Calculated properties

1. TiVGe$_2$Si$_2$ (110) surface in F222, No. 22, film thickness 4.1 Å: GGA-PBEsol ⟨d$_{NN}$⟩ 2.412 Å, separation of the film's two opposite outermost atomic planes 2.892 Å, minimum interatomic distance 2.333 Å
2. GeHfO4 in P21/m, (010) surface, 3.9 Å film: GGA-PBE (remark: doubtful: it includes the strain energy of another functional's geometry) specific surface energy 0.44 J m⁻²
3. MgZn4SSe4 in R3m: B3LYP+D3(BJ) theoretical largest gap near E$_F$ 2.895 eV, theoretical HOMO-LUMO gap 2.895 eV
4. ordered GeS$_{0.5}$Te$_{0.5}$ in Cm, No. 8: GGA-PBE lattice constant a 7.470 Å, lattice constant b 4.031 Å, c-axis lattice parameter 6.892 Å, density ρ 5.154 g/cm³, ⟨d$_{NN}$⟩ 2.601 Å, lattice angle β of the conventional cell 108.8 °
5. Nb3Au in Pm-3n: r2SCAN+rVV10 incompressibility 199 GPa
6. ScN, (110) film, about 10 Å thick, with Ti for the outermost Sc: DFT-LDA net magnetization 0.06 μB per atom
7. 4Hb-tantalum diselenide, 2D form, 2-layer-thick film: PBE+D3(BJ) (remark: doubtful) cleavage energy 0.65 J m⁻²
8. Hf3Zr2N5 in C2/m: GGA-PBEsol DOS within ~0.4 eV of E$_F$ 0.315 states/eV per atom
9. pyrite-type PtSb2 in Pa-3, Pb substituting for Sb, 12.5% Pb: GGA-PBEsol DOS within ~0.4 eV of E$_F$ 0.365 states/eV per atom
10. Mg3Cd2BeZn2S8 in Cmm2: GGA-PBEsol formation energy from the elements -1.00 eV atom⁻¹
11. 3C-SiC in F-43m: r2SCAN meta-GGA volume 10.3 Å^3/atom; vs expt.: volume 10.35 Å³/atom (diffraction)
12. Mg2NiZnSn2 in R3m: PET-OMat-S (machine-learned potential) incompressibility 58 GPa